First-principles data

perovskite lanthanum scandate | DFT-HSE06 | theoretical band gap 5.87 eV; vs measured: band gap 6.0 eV (onset of optical conductivity)
CaB2C2 (I4/mcm, No. 140) | r2SCAN+rVV10 | theoretical band gap 0.65 eV
TaTeS (P2/m, No. 10) | vdW-DF3-opt2 | theoretical band gap 0.00 eV
Al16Ga8In7CoO48 (C2, No. 5) | DFT-HSE06 | theoretical band gap 2.09 eV
ZnLiNaO2 (C2/m, No. 12) | DFT-HSE06 | theoretical band gap 3.66 eV
Y2SiSe (R-3m, No. 166) | r2SCAN+rVV10 | theoretical band gap 0.00 eV
Y12Si5S28 (P1, No. 1) | DFT-HSE06 | theoretical band gap 2.66 eV; vs measured: Y6Si2.5S14 (alloy, hexagonal, P63): band gap 2.4 eV
Pb2Pd4Sr (I4/mcm, No. 140) | DFT-r2SCAN | theoretical band gap 0.00 eV
GaHgSbTe (Pmn21, No. 31) | r2SCAN+rVV10 | theoretical band gap 0.05 eV
CaAl2O7B2 (R-3c, No. 167) | DFT-HSE06 | theoretical band gap 6.59 eV
AlScMgO4 (P2/m, No. 10) | DFT-HSE06 | theoretical band gap 5.94 eV
SnAg2Te2S (Cmc21, No. 36) | DFT-HSE06 | theoretical band gap 0.56 eV
CrBe16Sn7Ge8As32 (P-4) | DFT-r2SCAN | theoretical band gap 0.54 eV
V8In7ScO32 (C2/m, No. 12), treated as non-magnetic | DFT-HSE06 | theoretical band gap 4.91 eV
V2SiO4 (Fd-3m) | DFT-HSE06 | theoretical band gap 3.08 eV
europium(III) iodide (Cmcm, No. 63) | DFT-HSE06 | theoretical band gap 0.00 eV